[PBEsol+D3(BJ)] trigonal arsenic triselenide (space group #164): volume per atom = 22.0 Å3/atom; vs measured: As2Se3 (P21/c): volume = 25.62 Å³/atom (diffraction)
[DFT (PBEsol)] HgPbS2 (space group P-4m2): volume per atom = 29.8 Å3/atom